Computed values

- Mo2Gd2O7 (I41/a, tetragonal): r²SCAN+U magnetization M 1.64 μB per atom [measured: Mo2Gd2O7 (cubic pyrochlore, Fd-3m): saturation moment per atom 1.436 μB (powder, 2.5 K, magnetisation)]
- Mg3TcN4 (Pmn21): r2SCAN magnetization M 0.12 μB per atom
- Li5Mn6O12 (P1): r²SCAN+U magnetization M 0.00 μB per atom
- SnMgBi2O6 (P21/c, monoclinic): r2SCAN magnetization M 0.00 μB per atom
- Ge(SO4)2 (C2/c): r²SCAN+rVV10 magnetization M 0.00 μB per atom
- Al2Cs2As2O7 (Imm2, orthorhombic): r²SCAN+rVV10 magnetization M 0.00 μB per atom
- ZrO2 (P21/m, monoclinic): r2SCAN magnetization M 0.00 μB per atom
- Al2Cu2Se3S (C2, monoclinic): HSE06 magnetization M 0.00 μB per atom
- TaTe3 (Cmcm, orthorhombic): r²SCAN+rVV10 magnetization M 0.00 μB per atom
- AlCoFe6 (P4/mmm, tetragonal): r2SCAN magnetization M 2.18 μB per atom
- TcNbZr (I4mm, tetragonal): r2SCAN magnetization M 0.00 μB per atom
- HoNi5B2 (Immm): r²SCAN+rVV10 (remark: 4f moments left out) magnetization M 0.00 μB per atom